Simulation summary

Q: What does LDA give for a neutral vacancy on the Mo sublattice (VMo) (site 1 of 2) in WMo2ReS8 (Pmm2) (relative to the pure elements, supercell of 24 atoms) (remark: doubtful: it includes the strain energy of another functional's geometry)?
A: The E$_f$ is 6.6 eV.

Task: estimate the PBE result for the (100) surface of GeSiO4 (P21) (8.8 Å film).
Answer: calculated band gap 4.0 eV

Q: What does PBE+D3 give for B$_\text{C}$ in cubic diamond (carbon) (1 in 54) (remark: doubtful)?
A: The net μ$_{spin}$ per cell is 0.279 μ_B and the largest local spin magnetic moment μ$_{spin}$ is 0.019 μ_B.

Q: What does WC give for InAl$_2$As$_3$(11-20) surface (P3m1, #156) (4.1 Å film)?
A: The ionization energy is 5.4 eV.

Task: estimate the r2SCAN result for La2Y2N3F3 (Pm) (remark: doubtful: it includes the strain energy of another functional's geometry).
Answer: ΔH$_f$ -2.8 eV per atom

Q: What does PBE give for a (100) film of TiO2 (about 9 Å thick)?
A: The unit-cell edge length a is 2.970 Å, the unit-cell parameter b is 4.648 Å, the average nearest-neighbor distance is 1.856 Å and the z$_{max}$ − z$_{min}$ of the atomic positions is 8.912 Å.

Q: What does HSE06 give for PbSnO2 (I-4m2)?
A: The calculated lowest direct band-gap energy E$_{dir}$ is 1.186 eV.

Q: What does PET-OMAD-S (machine-learned potential) give for PdIr(10-11) surface (R-3m, #166) (4.7 Å film)?
A: The γ$_{surf}$ is 2.2 J/m^2.

Task: estimate the MACE-MPA-0 (machine-learned potential) result for BaCdOSe (Pm, #6).
Answer: ΔH$_f$ -1.6 eV per atom

Q: What does MACE-MPA-0 (machine-learned potential) give for Rb$_3$TlGa$_4$Se$_4$Te$_4$ (C222, #21)?
A: The highest Γ-point phonon frequency of the simulation cell is 240.1 cm^-1 and the energy of mixing ΔE$_{mix}$ (reference states: TlGaSeTe and RbGaSeTe, both in space group Fmmm) is 1.194 meV/atom.

Task: estimate the PBE result for a neutral Se-on-Cd antisite (next to 1 Se and 3 Te) in Cd2SeTe (P3m1) (36-atom cell).
Answer: average displacement of first-nearest-neighbor atoms away from the defect site 0.087 Å and maximum change in position of a host atom 0.159 Å

Q: What does LAK give for α-cristobalite silica(100) surface (7.6 Å film)?
A: The ionization energy is 8.5 eV.
Measurements on SiO2 (amorphous) find an ionisation energy of 9.4 eV.

Task: estimate the PET-OMat-S (machine-learned potential) result for VNiSi (F-43m, #216).
Answer: bulk modulus B$_0$ 158 GPa

Task: estimate the PBEsol result for CrB-type calcium monosilicide(100) surface (4.5 Å film).
Answer: γ$_{surf}$ 1.1 J/m^2

Task: estimate the LDA result for O$_\text{i}$ (q = 0) in NaLi$_3$S$_2$ (Fd-3m, #227) (24-atom cell).
Answer: net μ$_{spin}$ per cell 2 μ_B and largest local spin magnetic moment μ$_{spin}$ 0.310 μ_B

Task: estimate the HSE06@PBE result for In$_3$GaP$_4$(010) surface (Cm, #8) (6.1 Å film).
Answer: calculated band gap 1.8 eV
In the lab, In0.75Ga0.25P (P63mc) shows a band gap of 1.6 eV (nanostructure, 10 K, photoluminescence assigned to band-to-band emission).

Task: estimate the PBEsol result for silver indium telluride(110) surface (I-42d, #122) (9.1 Å film).
Answer: conduction band minimum below the vacuum level 4.1 eV

Task: estimate the PBE result for CsRbO$_6$Cl$_2$ (R3m, #160).
Answer: effective mass of electrons 1.71 m0

Q: What does PBE give for TiBrCl(100) surface (P4/nmm, #129) (11.5 Å film) (remark: doubtful: the reference from which the result counts may be unsound)?
A: The γ$_{surf}$ is 0.1 J/m^2.

Q: What does PET-MAD-S 1.6+D3(BJ) (machine-learned potential) give for alpha-gallium oxide (R-3c, #167)?
A: The volume is 10 Å³ per atom.
In the lab, Ga2O3 (C2/m) shows a volume of 10.44 Å³/atom (273 K, diffraction).

Task: estimate the SevenNet-0 (machine-learned potential) result for Hf4C3N (Pm-3m).
Answer: ΔH$_f$ -1.2 eV per atom

Q: What does PET-OMat-S (machine-learned potential) give for Sn$_4$SeS$_7$ (R3m, #160)?
A: The ΔH$_f$ is -0.4 eV per atom.

Task: estimate the LDA result for SnSi$_3$O$_8$ (C2/m, #12) (remark: doubtful: it includes the strain energy of another functional's geometry).
Answer: ΔH$_f$ -2.7 eV per atom

Q: What does PBEsol give for RbTlTe(010) surface (Pnma, #62) (7.7 Å film)?
A: The γ$_{surf}$ is 0.2 J/m^2.